Simulation summary

According to DFT-PBE, TaNb5Co10C4 in P4/m has a lattice constant a of 9.155 Å and a c of 2.760 Å.
According to PBE+D3(BJ), NbMo₃S₇Se in P3m1, No. 156 has a lattice constant a of 3.201 Å, a c of 24.13 Å, a D_calc of 5.304 g/cm^3, a mean NN distance of 2.426 Å, a shortest Nb–neighbor distance in the first coordination shell of 2.443 Å and a distance from Nb to its farthest first-shell neighbor of 2.445 Å.
According to DFT-PBEsol, wurtzite GaAs in P6₃mc, No. 186 has a lattice constant a of 3.992 Å, a c of 6.578 Å, a D_calc of 5.293 g/cm^3 and a mean NN distance of 2.449 Å. In experiments on GaAs (P63mc), a = 3.989, c = 6.564 Å (powder). In experiments on GaAs (cubic, F-43m), the density is 5.31 g/cm³ (298 K).
According to DFT-PBE, Ge₃N₄ in P31c, No. 159 (under uniaxial strain of +2% in the [0001] direction) has a lattice constant a of 8.259 Å, a c of 6.120 Å, a D_calc of 5.033 g/cm^3, a mean NN distance of 1.855 Å, a shortest Ge–neighbor distance in the first coordination shell of 1.848 Å and a distance from Ge to its farthest first-shell neighbor of 1.878 Å. When unstrained Ge3N4 (α, P31c) is measured, a = 8.202, c = 5.941 Å and the density is 5.25 g/cm³.
At the DFT (LDA) level, CdAuSb in P4/nmm (at 3 GPa) shows a lattice constant a of 4.985 Å, a c of 5.536 Å, a D_calc of 10.40 g/cm^3, a mean NN distance of 2.769 Å, a shortest Sb–neighbor distance in the first coordination shell of 2.770 Å and a distance from Sb to its farthest first-shell neighbor of 2.941 Å.
At the DFT-r2SCAN level, Hf3NbS8 in Pm-3m (at 4.5 GPa) shows a lattice constant a of 6.090 Å, a D_calc of 6.506 g/cm^3, a mean NN distance of 2.623 Å and a mean bond length between the S site and its 4 nearest neighbours of 2.637 Å.
At the rev-vdW-DF2 level, Ge₂BiGaS₅ in P3m1, No. 156 (under 1.5 GPa) shows a lattice constant a of 3.775 Å, a c of 14.99 Å, a D_calc of 5.244 g/cm^3, a mean NN distance of 2.610 Å, a shortest S–neighbor distance in the first coordination shell of 2.426 Å and a distance from S to its farthest first-shell neighbor of 2.962 Å.
According to DFT-PBEsol, Ba₂MnCdO₄ (barium manganese cadmium oxide) in P4/mmm, No. 123 ((001) biaxial strain, ε = -2.4%) has a lattice constant a of 3.760 Å, a c of 9.372 Å, a D_calc of 6.342 g/cm^3, a mean NN distance of 2.199 Å, a shortest O–neighbor distance in the first coordination shell of 1.880 Å and a distance from O to its farthest first-shell neighbor of 1.952 Å.
According to rev-vdW-DF2, GeBi₂Sb₂Te₇ in P-3m1, No. 164 ((0001) biaxial strain, ε = -1.2%) has a lattice constant a of 4.294 Å, a c of 24.08 Å, a D_calc of 7.027 g/cm^3, a mean NN distance of 3.047 Å, a shortest Bi–neighbor distance in the first coordination shell of 3.064 Å and a distance from Bi to its farthest first-shell neighbor of 3.246 Å.
At the PBE+U level, the Gd-Rh-Zn compound Gd₃Rh₃Zn₈ in Immm, No. 71 shows a lattice constant a of 4.229 Å, a unit-cell edge length b of 9.468 Å and a c of 12.76 Å.
At the DFT-PBEsol level, In₂GaAlSe₆ (indium gallium aluminum selenide) in P-6m2, No. 187 (under 1 GPa) shows a lattice constant a of 4.150 Å, a c of 16.05 Å, a D_calc of 5.552 g/cm^3, a mean NN distance of 2.552 Å, a shortest In–neighbor distance in the first coordination shell of 2.779 Å and a distance from In to its farthest first-shell neighbor of 2.789 Å.
At the DFT-PBEsol level, Cd₂SSe in P3m1, No. 156 ((0001) biaxial strain, ε = +1%) shows a lattice constant a of 4.257 Å, a c of 20.48 Å, a D_calc of 5.207 g/cm^3, a mean NN distance of 2.574 Å, a shortest Cd–neighbor distance in the first coordination shell of 2.530 Å and a distance from Cd to its farthest first-shell neighbor of 2.644 Å.